Experimentally, CoFeTiSi (F-43m) has a saturation moment per atom of 0.3108 μB (magnetometry). We ran PBE on cubic CoFeTiSi (space group F-43m) and found that its largest atomic moment is 0.61 μB, its magnetisation is 0.25 T, its size of the spin polarisation at Fermi level is 100 % and its lead of parallel spins over the best other order is 5 meV per magnetic atom.
We ran r2SCAN+U on Sr3BiCrTc3O12 (space group R3) and found that its net magnetic moment is 0.00 μB per atom.
We ran vdW-DF-cx on trigonal Nb2AgSe4 (space group P3m1) and found that its volume is 20.8 Å³ per atom.
When CoWN2 (space group P63/mmc) is calculated with r2SCAN, the volume is 9.7 Å³ per atom.
We ran r2SCAN+rVV10 on monoclinic AuRbCl3 (space group C2/m) and found that its formation energy is -1.26 eV per atom.
Measurements on OsO2 (P42/mnm) find a cohesive energy of 5.47 eV per atom (heats of formation). Measurements on OsO2 (tetragonal, P42/mnm) find a density of 11.37 g/cm³ (294 K). We ran r2SCAN on monoclinic OsO2 (space group C2/m) and found that its density is 11.69 g/cm³, its energy above competing phases is 94 meV/atom, its cohesive energy is 5.55 eV/atom and its states at Fermi level is 0.04 per eV per atom.
We ran PBE on MnIr3 (space group Pm-3m) and found that its net magnetic moment is 0.52 μB per atom.
We ran r2SCAN+rVV10 on BeMnCl4 (space group Cmcm) and found that its formation energy is -1.64 eV per atom.
We ran HSE06 on orthorhombic Nb3Ba2RbO10 (space group Cmcm) and found that its calculated band gap is 2.84 eV.
When Hf3Zr2MnSb3 (space group P63/mcm) is calculated with r2SCAN+rVV10, the net magnetic moment is 0.17 μB per atom.
We ran r2SCAN on cubic CoMg2H7 (space group Fm-3m) and found that its formation energy is -0.10 eV per atom.
When Rb2CaNiF6 (space group P4/mmm) is calculated with r2SCAN+U, the volume is 15.6 Å³ per atom.
When trigonal MnICl (space group P-3m1) is calculated with HSE06, the narrowing of the HSE06 gap on aligning the spins is 0.01 eV and the HSE06 gap with parallel spins is 2.84 eV.
When monoclinic Ni2BaGe2 (space group C2/m) is calculated with PBEsol, quasi-harmonic to first order, the mean linear thermal expansion at 300 K by PBEsol is 13.5 10⁻⁶/K, the mean linear thermal expansion from 300 to 1000 K by PBEsol is 13.9 10⁻⁶/K and the mean Grüneisen parameter at 300 K by PBEsol is 1.15.
We ran r2SCAN on hexagonal NiBa2Ge3 (space group P-62m) and found that its density is 5.84 g/cm³, its energy above competing phases is 75 meV/atom, its cohesive energy is 3.94 eV/atom and its states at Fermi level is 0.30 per eV per atom.
We ran r2SCANh on hexagonal CuLa3SiS7 (space group P63) and found that its net magnetic moment is 0.00 μB per atom.
As measured, TiBaO3 (P4mm) has a density of 6.02 g/cm³ (300 K). When monoclinic TiBaO3 (space group C2) is calculated with r2SCAN, the density is 5.70 g/cm³, the energy above competing phases is 31 meV/atom and the cohesive energy is 6.43 eV/atom.
We ran r2SCAN+D4 on orthorhombic SiClF3 (space group Cmc21) and found that its formation energy is -2.90 eV per atom.
When tetragonal AlLi8 (space group I4/mmm) is calculated with PBE, the volume is 18.6 Å³ per atom.
When MnS2O7 (space group C2) is calculated with r2SCAN+rVV10, the largest atomic moment is 4.24 μB, the magnetisation is 0.00 T and the lead of parallel spins over the best other order is -5 meV per magnetic atom.
When Eu2O2(SO4) (space group C2/c) is calculated with the free ion's multiplets, the free f ion's effective moment at 300 K is 3.1 μB.
We ran r2SCAN on trigonal ScKRb2As2O6 (space group P-3m1) and found that its net magnetic moment is 0.00 μB per atom.
We ran r2SCAN+rVV10 on trigonal Zn2Cu2Ca3P4 (space group P-3m1) and found that its density is 4.12 g/cm³, its energy above competing phases is 0 meV/atom and its cohesive energy is 3.88 eV/atom.
When TaSbO3 (space group F-43m) is calculated with r2SCAN+D4, the volume is 14.9 Å³ per atom.
We ran r2SCAN+rVV10 on trigonal Co2Br3Cl (space group P3m1) and found that its net magnetic moment is 0.00 μB per atom.
When CsCuHfTe2Se (space group Cmcm) is calculated with r2SCAN, the formation energy is -1.04 eV per atom.
We ran r2SCAN+rVV10 on tetragonal Sr2RaSeBr4 (space group I4/mcm) and found that its formation energy is -2.39 eV per atom.
We ran r2SCAN+rVV10 on rhombohedral SmKS2 (space group R-3m) (remark: 4f levels left out) and found that its calculated least direct gap is 3.10 eV.
We ran r2SCAN on monoclinic PtCsO2 (space group C2/m) and found that its formation energy is -1.06 eV per atom.
In the lab, KMnF3 (perovskite, Pm-3m) shows a density of 3.42 g/cm³. We ran r2SCAN+rVV10 on KMnF3 (space group I4/mcm) and found that its density is 3.50 g/cm³, its energy above competing phases is -25 meV/atom and its cohesive energy is 4.44 eV/atom.
When monoclinic LiGe (space group P2/m) is calculated with r2SCAN, the formation energy is -0.25 eV per atom.
When monoclinic NaAgC2N2 (space group C2/m) is calculated with r2SCAN, the density is 2.95 g/cm³, the energy above competing phases is 230 meV/atom and the cohesive energy is 4.81 eV/atom.